{"compound": "4H-Ge", "system": "biaxial ε∥ = +1.2%, (0001) plane", "method": "DFT (PBE)", "unit-cell parameter a [angstrom]": 4.122, "length of lattice vector c [angstrom]": 13.28, "crystallographic density Dx [g cm⁻³]": 4.936, "mean NN distance [angstrom]": 2.504, "shortest Ge–X distance (X in the first shell) [angstrom]": 2.493, "largest Ge–ligand distance in the first coordination shell [angstrom]": 2.519, "expt.": "unstrained Ge (4-layer polytype, P63/mmc): a = 3.99, c = 13.107 Å (powder X-ray diffraction refinement); unstrained Ge (diamond, Fd-3m): density = 5.3 g/cm³ (300 K)"}